First-principles data

tetragonal ordered KTa$_{0.5}$Nb$_{0.5}$O$_3$ in P4/mmm / DFT-PBEsol / lattice parameter a: 3.988 angstrom / c-axis lattice parameter: 7.976 angstrom / ρ: 5.864 g/cm³ / average nearest-neighbor distance ⟨d$_{NN}$⟩: 2.157 angstrom / minimum first-shell distance around K: 2.813 angstrom / d$_{max}$ from K to its first coordination shell: 2.827 angstrom
rock-salt AsLa / DFT-PBEsol / v$_L$ (polycrystal): 4.533 km/s / polycrystalline shear wave velocity: 2.607 km/s / Debye temperature (elastic): 282.1 K
γ-CuI in F-43m / DFT-r2SCAN / computed min. direct gap: 1.669 eV; vs observed: band gap 3.1 eV (approximate value)
Sb$_2$Te$_3$, two-dimensional (2D) nanosheet, both in-plane lattice constants changed by +3% / DFT-PBEsol / computed min. direct gap: 0.795 eV
rhombohedral Al$_2$N$_5$Sc$_2$Y in R3m / DFT-PBE / ρ: 4.609 g/cm³ / average nearest-neighbor distance ⟨d$_{NN}$⟩: 2.189 angstrom / lattice parameter a: 3.147 angstrom / c-axis lattice parameter: 38.16 angstrom / average nearest-neighbor distance at the 6-coordinate Al site: 2.140 angstrom
trigonal C$_2$HfSi in P3m1 / DFT-PBEsol / formation energy per atom: -0.11 eV per atom
monoclinic Al$_3$CuIn$_2$O$_8$ in Cm, +1.6% biaxial strain in (001), no Poisson relaxation / DFT (LDA) / net magnetization: 0.01 μ_B/atom
trigonal P$_2$Pd$_3$S$_8$ in P-3m1 / PBE+D3(BJ) / lattice parameter a: 6.790 angstrom / c-axis lattice parameter: 7.257 angstrom / ρ: 3.654 g/cm³ / average nearest-neighbor distance ⟨d$_{NN}$⟩: 2.111 angstrom / minimum first-shell distance around P: 1.915 angstrom / d$_{max}$ from P to its first coordination shell: 2.125 angstrom; vs observed: a = 6.836, c = 7.239 Å (trigonal, single crystal)
orthorhombic ordered Sn$_{0.25}$Ge$_{0.25}$Si$_{0.5}$O$_2$ in Immm / DFT-PBEsol / lattice parameter a: 5.751 angstrom / lattice parameter b: 6.153 angstrom / c-axis lattice parameter: 6.313 angstrom / ρ: 5.583 g/cm³ / average nearest-neighbor distance ⟨d$_{NN}$⟩: 1.826 angstrom / minimum first-shell distance around O: 1.785 angstrom
zinc-blende CdS in F-43m, -1.5% uniaxial deformation along [001] / DFT-PBEsol (remark: without LO-TO splitting) / highest optical phonon frequency at Γ: 237 cm⁻¹; vs observed: CdS (F-43m): highest zone-centre phonon 246 cm⁻¹ (film, 4.1 nm, 100 K, in situ resonant Raman)
rhombohedral GaO$_3$Sc in R32, keeping the ScAlO$_3$ lattice / DFT-HSE06 / computed min. direct gap: 5.966 eV
monoclinic NiPdSi$_2$ in P2$_1$ / optB86b-vdW / Fermi-level density of states: 0.252 states/eV per atom